We ran PBEsol on NbRuSr2O6 in I4/m, tetragonal (+1.5% biaxial strain in the (001) plane) and found that its lattice parameter a is 5.660 angstrom, its length of lattice vector c is 7.875 angstrom, its crystal density is 6.125 g/cm3, its average nearest-neighbor distance is 2.122 angstrom, its min. Sr–1NN distance is 2.691 angstrom and its first-shell Sr bond distance (max.) is 2.928 angstrom.

We ran PET-MAD-S 1.6 (machine-learned potential) on Mg5Se2Te3 in R-3m, rhombohedral and found that its formation energy per atom is -1.15 eV per atom.

We ran revPBE on AlScAg2O4 in P-3m1, trigonal and found that its C13 is 61.53 GPa, its C33 is 351.9 GPa, its C44 is 12.62 GPa and its Hill-averaged Poisson ratio is 0.352.

We ran PBEsol on Si2CGe in I-42d and found that its lowest ω_opt(Γ) (< 0 if imaginary) is 143.7 1/cm.

When cubic CsPbF3 in Pm-3m (-1% biaxial strain in the (001) plane) is calculated with MACE-MPA-0 (machine-learned potential) (remark: without LO-TO splitting), the ω_max(Γ) is 165 1/cm.

When AlIn5As6 in Cm (-1% uniaxial strain along [010]) is calculated with PBEsol, the energy relative to the unstrained structure is 0.648 meV per atom and the uniaxial stress (tension positive) is -0.726 GPa.

We ran PBE on CuAg2Co in P-6m2, hexagonal (-0.5% biaxial strain in the (0001) plane) and found that its (0001) out-of-plane strain is 0.411 %.

We ran WC on MoReO5 in Cc, monoclinic (remark: doubtful: it includes the strain energy of another functional's geometry) and found that its formation energy per atom is -1.82 eV per atom.

When InBiC3N6 in R3c is calculated with LDA, the calculated E_gap is 2.52 eV.

When Ni4GeSi3 in P2_1, monoclinic (-4.5% biaxial strain in the (001) plane, other dimensions held) is calculated with GFN1-xTB (tight binding) (remark: doubtful: it relaxed to a cell whose proportions differ from the given one's by over 8%), the energy relative to the unstrained structure is 39.93 meV per atom and the direction-averaged in-plane stress σ_ip (positive for tension) is -11.33 GPa.

When MnCo3 in Pm-3m, cubic is calculated with PBEsol (remark: without LO-TO splitting), the ω_max(Γ) is 286 1/cm.

When Ta3MoTe8 in P-6m2 is calculated with optB88-vdW (remark: doubtful), the DOS near E_F (about ±0.4 eV) is 0.577 states/eV per atom.

We ran WC on Al2Ga3InP6 in Cm, monoclinic and found that its calculated smallest direct gap is 1.302 eV.

When HfAl2SrO6 in I-42m, tetragonal is calculated with PBEsol, the formation energy per atom is -3.07 eV per atom.

We ran r2SCAN on a free-standing 2D crystal of GaInS2 and found that its lowest ω_opt(Γ) (< 0 if imaginary) is 56.97 1/cm.

When CrMnO4 in Cmmm is calculated with PET-OMat-S (machine-learned potential), the lowest ω_opt(Γ) (< 0 if imaginary) is 82.77 1/cm.

We ran PBE on fcc niobium and found that its DOS near E_F (about ±0.2 eV) is 1.530 states/eV per atom and its average v_F is 4.906 10⁵ m/s.

When MgCaTe2 in P3m1, trigonal is calculated with PBEsol, the lattice parameter a is 4.737 angstrom, the length of lattice vector c is 7.840 angstrom, the crystal density is 3.482 g/cm3, the average nearest-neighbor distance is 2.846 angstrom, the min. Mg–1NN distance is 2.776 angstrom and the first-shell Mg bond distance (max.) is 2.856 angstrom.

We ran rev-vdW-DF2 on WNbS3Se in P3m1, trigonal (-1.5% biaxial strain in the (0001) plane) and found that its average volume per atom is 18.7 A^3/atom.

We ran RPBE on HgCdSTe in P4/mmm, tetragonal and found that its average volume per atom is 26.2 A^3/atom.

We ran WC on β-tellurium trioxide and found that its average volume per atom is 11.6 A^3/atom. Experimentally, TeO3 (R-3c) has a volume of 11.27 Å³/atom (diffraction).

When MgScAlO4 in R3m (+0.8% uniaxial strain along [11-20]) is calculated with rigid-ion Morse (force field), the average volume per atom is 10.8 A^3/atom.

When SnMg2SiO6 in R3, rhombohedral (+3.6% uniaxial strain along [0001]) is calculated with r2SCAN, the average volume per atom is 10.2 A^3/atom.

We ran HSE06 on chalcopyrite CuInSe2 in I-42d (at 0.5 GPa) and found that its calculated smallest direct gap is 0.639 eV. As measured, CuInSe2 (chalcopyrite, I-42d) at ambient pressure has a band gap of 1.0 eV (direct).

We ran r2SCAN on Nb2PbSrO6 in P4/mmm, tetragonal and found that its crystal density is 7.217 g/cm3, its average nearest-neighbor distance is 2.185 angstrom, its lattice parameter a is 4.043 angstrom, its length of lattice vector c is 8.118 angstrom and its mean distance between the niobium site and the 6 closest atoms is 2.024 angstrom.

When ScSi2TaO8 in I-4m2, tetragonal is calculated with LDA, the lowest ω_opt(Γ) (< 0 if imaginary) is 128.3 1/cm, the ⟨ε_∞⟩ is 4.374, the isotropically averaged refractive index n(λ → ∞) is 2.091 and the birefringence Δn (n_e − n_o) is 0.057.

We ran LDA on Mg8S3Se3Te2 in P3m1, trigonal and found that its orientationally averaged effective hole mass (harmonic average) is 0.480 mₑ.

When ZnO in F-43m (-4.5% biaxial strain in the (110) plane) is calculated with PBEsol (remark: doubtful), the ⟨ε_∞⟩ is 6.209 and the isotropically averaged refractive index n(λ → ∞) is 2.492. Experimentally, unstrained ZnO (P63mc) has a refractive index of 2 (visible). Experimentally, unstrained ZnO (wurtzite, P63mc) has an electronic permittivity of 3.75.

When Sn2CdCa in P4/mmm, tetragonal (+2.4% biaxial strain in the (001) plane) is calculated with PET-OMat-S (machine-learned potential), the energy relative to the unstrained structure is 6.337 meV per atom and the direction-averaged in-plane stress σ_ip (positive for tension) is 1.464 GPa.

We ran PET-OMat-S (machine-learned potential) on ScKSTe in R3m, rhombohedral and found that its bulk elastic modulus is 38 GPa.

We ran PBEsol on AlB2-type scandium diboride (-1% uniaxial strain along [11-20]) and found that its lowest ω_opt(Γ) (< 0 if imaginary) is 426.2 1/cm.

We ran MACE-MPA-0+D3(BJ) (machine-learned potential) on wolframite-type magnesium tungstate and found that its average volume per atom is 11.3 A^3/atom. In experiments on MgWO4 (P2/c), the volume is 11.00 Å³/atom (diffraction).